First-principles data

When ScAgF$_4$ in R$\bar{3}$m is calculated with DFT-PBE (remark: without LO-TO splitting), the top optical phonon is 447 cm-1.
When delta-NbN is calculated with DFT (LDA) (remark: doubtful), the density of states within about 0.2 eV of the Fermi level is 0.426 states/eV per atom.
We ran DFT (r2SCAN) on ordered GeTe$_{0.5}$S$_{0.5}$ in P4/mmm and found that its volume is 23.4 Å³/atom.
When HfSnO$_4$ in Cmmm (using the SnGeO$_4$ cell parameters) is calculated with DFT (LDA), the lowest optical phonon at the zone centre (negative if imaginary) is -169.2 cm⁻¹.
When SnSiO4 in C2 (+3% biaxial strain in the (100) plane) is calculated with DFT-PBE, the lattice constant a is 9.018 Å, the lattice constant b is 5.429 Å, the lattice constant c is 9.453 Å, the density is 3.026 g/cm³, the mean distance to the nearest neighbour is 1.769 Å and the shortest distance from O to its first shell of neighbours is 1.625 Å.
When Sn$_2$MnNaF$_{11}$ in C2/m is calculated with PBE+U, the energy of formation is -2.89 eV/atom.
When V$_2$Tl$_4$O$_7$ in P$\bar{3}$m1 is calculated with DFT (r2SCAN), the hole mass (harmonic mean over directions) is 0.718 m_e.
When TaHf$_2$C$_3$ in I4/mmm is calculated with DFT-PBE, the lattice constant a is 3.244 Å, the lattice constant c is 13.73 Å, the density is 13.19 g/cm³ and the mean distance to the nearest neighbour is 2.263 Å.
We ran LDA (VWN) on RuPdPtCo in Pmmm (using the CoPtPdNi cell parameters) and found that its density of states within about 0.2 eV of the Fermi level is 1.639 states/eV per atom, its mean Fermi velocity is 3.028 10⁵ m/s, its spin polarisation near the Fermi level is -13.66 % and its largest spin moment on one atom is 1.327 μB.
Experimentally, YOF (R-3m) has a volume of 13.10 Å³/atom (diffraction). When tetragonal YOF in P4/nmm is calculated with SevenNet-l3i5 (machine-learned potential), the volume is 13.8 Å³/atom.
When PdFe3N (Pm-3m) is measured, a = 3.866 Å (perovskite-like, M on 1a corner site). We ran DFT-PBEsol on γ′-PdFe$_3$N and found that its lattice constant a is 3.800 Å, its density is 8.717 g/cm³ and its mean distance to the nearest neighbour is 2.057 Å.
Experimentally, unstrained BaZr0.5Sn0.5O3 (alloy, Pm-3m) has a band gap of 4.2 eV (UV-vis diffuse reflectance at room temperature). We ran DFT-PBE on Ba2ZrSnO6 in P4/mmm (on the lattice of Ba2TiSnO6) and found that its theoretical band gap is 3.71 eV.